formula & symmetry & system & functional & remark & result & experimental value \\
\hline
niobium bismuth nitride Nb2BiN6 & C2/m, no. 12 & - & MACE-MPA-0 (machine-learned potential) & doubtful: it relaxed to a cell whose proportions differ from the given one's by over 8% & volume 14.0 Å³ per atom & - \\
TiAu2 & I4/mmm & -0.75% biaxial strain in the (110) plane & SOGGA & - & volume 16.1 Å³ per atom & unstrained TiAu2 (I4/mmm): volume 16.74 Å³/atom (diffraction) \\
rubidium potassium arsenide Rb2KAs & P63/mmc, no. 194 & under biaxial strain of +1% in the (0001) plane, other dimensions fixed & WC & - & density of states within about 0.2 eV of the Fermi level 0.688 states/eV per atom & - \\
GeSe & P63/mmc, no. 194 & under 0.5 GPa & vdW-DF-cx & - & volume 23.1 Å³ per atom & GeSe (Pnma) at ambient pressure: volume 22.91 Å³/atom (diffraction) \\
intermetallic MnRu2Ga & R-3m, no. 166 & biaxially strained by +0.75% in the (10-10) plane & HSE12s & - & magnetic moment 0.00 μB per atom & - \\
Na2O & Fd-3m & +1% biaxial strain in the (111) plane & LDA & - & energy relative to the unstrained cell 0.531 meV/atom; mean in-plane stress, positive in tension 0.221 GPa & - \\
Ni3AuSn2 & P6/mmm & P6/mmm order with 33% unlike pairs & HSE06 & - & theoretical band gap 0.00 eV & - \\
strontium scandium oxide Sr3Sc2O6 & I4/mmm, no. 139 & shear strain of +6.75% between the [100] and [001] directions & rigid-ion Morse (force field) & - & energy relative to the unstrained cell 7.255 meV/atom; shear stress 2.230 GPa & - \\
strontium aluminum hafnium oxide SrAl2HfO6 & R32, no. 155 & - & r²SCAN & - & formation energy -3.34 eV per atom & - \\
Ir2Pd2CoNi3Si4 & Fmm2, no. 42 & shear strain of +2.25% between the [010] and [100] directions & r²SCAN & - & mean distance to the nearest neighbour 2.303 Å; shortest distance from Co to its first shell of neighbours 2.236 Å; longest distance from Co to its first shell of neighbours 2.502 Å & - \\
CS2 & Pnma, no. 62 & - & SevenNet-0+D3(BJ) (machine-learned potential) & doubtful: it relaxed to a cell whose proportions differ from the given one's by over 8% & formation energy 0.20 eV per atom & - \\
Ir7Sn & Fm-3m & +2.4% uniaxial strain along [110] & WC & - & density of states within about 0.2 eV of the Fermi level 0.842 states/eV per atom & - \\
CuZnS2O8 & C2/m & +2.25% biaxial strain in the (001) plane, other dimensions held & HSE06 & - & theoretical band gap 3.05 eV & - \\
hexagonal WC & P-6m2, no. 187 & - & LDA & - & volume 10.2 Å³ per atom & volume 10.38 Å³/atom (diffraction) \\
HfZrPtTe6 & P3m1 & - & rev-vdW-DF2 & - & density of states within about 0.2 eV of the Fermi level 0.307 states/eV per atom & - \\
CO2 & Pbcn, no. 60 & under 2 GPa & HLE17 & doubtful & hole mass (harmonic mean over directions) 3.334 m_e & - \\